First-principles data

When unstrained Rb2GeSe3 (C2/m) is measured, the volume is 33.99 Å³/atom (diffraction). At the PET-OMat-S (machine-learned potential) level, Rb2GeSe3 [C2/m] ((001) biaxial strain, ε = +1.5%) shows a volume per atom of 37.6 Å3/atom.